Computed values

With DFT (PBEsol), we obtain for PdScZn (Cmcm, orthorhombic) a lattice parameter a of 4.261 Å, a lattice parameter b of 9.009 Å, a lattice parameter c of 5.213 Å, a density of 7.195 g/cm³, a mean nearest-neighbor separation of 2.662 Å and a minimum distance between any two atoms of 2.606 Å. Experimentally, PdScZn (Cmcm) has a = 4.295, b = 9.077, c = 5.279 Å (single crystal, single-crystal X-ray diffraction, on the paper's own axes). With DFT (PBE), we obtain for Mo substituting for Hf in HfN (F-43m) (1 in 16) a lattice parameter a of 4.895 Å, a mean dopant-site bond length (CN = 4) of 2.169 Å and a volume change per atom of -0.779 %. With DFT (PBEsol), we obtain for C substituting for N (next to 1 Ge and 2 Si) in Ge3Si3N8 (R3) (6.25% C) a lattice parameter a of 9.410 Å, a lattice parameter c of 5.796 Å, a mean dopant-site bond length (CN = 3) of 1.862 Å and a volume change per atom of 1.105 %. With DFT (PBEsol), we obtain for Pt substituting for Co in hcp Co (P63/mmc) (6.25% Pt) a lattice parameter a of 2.483 Å, a lattice parameter c of 4.000 Å, a mean dopant-site bond length (CN = 12) of 2.514 Å and a volume change per atom of 3.349 %. With DFT (PBEsol), we obtain for ordered ZnTe0.25Se0.5S0.25 (P-42m, tetragonal) a lattice parameter a of 5.676 Å and a lattice parameter c of 5.682 Å. With DFT (PBEsol), we obtain for Cu3InO2 (R-3m, rhombohedral) a lattice parameter a of 5.740 Å, a lattice parameter c of 9.734 Å, a density of 6.052 g/cm³, a mean nearest-neighbor separation of 1.940 Å and a minimum distance between any two atoms of 1.837 Å. With DFT (PBEsol), we obtain for AlAs3Ni4 (P-6m2, hexagonal) a lattice parameter a of 3.610 Å and a lattice parameter c of 9.759 Å. With DFT (PBEsol), we obtain for As replacing Se in ordered ZnS0.5Se0.5 (P3m1, trigonal) (under +3% of biaxial strain in the (0001) plane, 11.1% As) a lattice parameter a of 3.997 Å, a lattice parameter c of 6.285 Å, a mean dopant-site bond length (CN = 4) of 2.408 Å and a volume change per atom of 0.317 %. Calculations on Pb replacing Nb in CNNbTi (P4/mmm, tetragonal) (1 in 8) with DFT (PBEsol) yield a lattice parameter a of 3.105 Å, a lattice parameter c of 4.363 Å, a mean dopant-site bond length (CN = 6) of 2.266 Å and a volume change per atom of 2.788 %. With DFT (PBE), we obtain for Cs2O12SrV4 (P4/mmm, tetragonal) a lattice parameter a of 8.019 Å and a lattice parameter c of 5.672 Å. Measurements on it find a = 7.916, c = 5.58 Å (diffraction). With PBE+D3(BJ), we obtain for NbS3SeW (P3m1, trigonal) a lattice parameter a of 3.250 Å and a lattice parameter c of 12.20 Å. With DFT (PBEsol), we obtain for AlSc (R-3m, rhombohedral) a lattice parameter a of 4.732 Å, a lattice parameter c of 5.796 Å, a density of 3.189 g/cm³, a mean nearest-neighbor separation of 2.898 Å and a mean nearest-neighbour (NN) distance of scandium for a coordination number of 8 of 2.898 Å. Calculations on P substituting for As in LaOs4As12 (Im-3) (1 in 24) with DFT (r2SCAN) yield a lattice parameter a of 8.557 Å, a mean dopant-site bond length (CN = 4) of 2.452 Å and a volume change per atom of -0.651 %. Calculations on As2Se3 (P21/c, monoclinic) with PBE+D3(BJ) yield a lattice parameter a of 4.059 Å, a lattice parameter b of 9.678 Å, a lattice parameter c of 12.81 Å, a density of 5.365 g/cm³, a mean nearest-neighbor separation of 2.441 Å and a lattice parameter β (conventional cell) of 107.9 deg. Experimentally, it has a = 4.3, b = 9.94, c = 12.906 Å (X-ray diffraction, on the paper's own axes) and a density of 4.85 g/cm³ (monoclinic, single crystal, 293 K). Calculations on Nb replacing Sn in GeN4SiSn (Cc, monoclinic) (1 in 4) with DFT (PBEsol) yield a lattice parameter a of 7.043 Å, a lattice parameter b of 9.906 Å, a lattice parameter c of 5.915 Å, a mean dopant-site bond length (CN = 4) of 1.963 Å and a volume change per atom of -0.815 %. Calculations on N4Nb2TaZr (P-6m2, hexagonal) with DFT (r2SCAN) yield a lattice parameter a of 3.008 Å and a lattice parameter c of 11.18 Å.